Calculated properties

DFT (PBEsol) predicts that La2NiCu (Amm2) has a volume of 22.8 Å³ per atom.

DFT (r2SCAN) predicts that In1 Mg2 O6 Sb1 (#146) has a volume of 11.2 Å³ per atom.

DFT (r2SCAN) gives Ir1 Rh1 Si2 (#11) (-0.5% biaxial strain parallel to (010)) a volume of 13.9 Å³ per atom.

DFT (r2SCAN) gives Mn2SeTe (P3m1) (remark: not the ground state) a volume of 29.1 Å³ per atom.

DFT (PBEsol) gives Sc5AsBi4 (Immm) a volume of 24.9 Å³ per atom.

PET-OMat-S (machine-learned potential) gives Ge2 Hg1 Sn1 Te4 (#65) a volume of 29.1 Å³ per atom.

DFT (r2SCAN) predicts that Ni1 Re1 S4 (#65) has a volume of 17.0 Å³ per atom.

mBEEF gives BeO (P42/mnm) (+2% biaxial strain in the (100) plane) a volume of 7.3 Å³ per atom. Measurements on unstrained BeO (P42/mnm) find a volume of 6.97 Å³/atom (diffraction).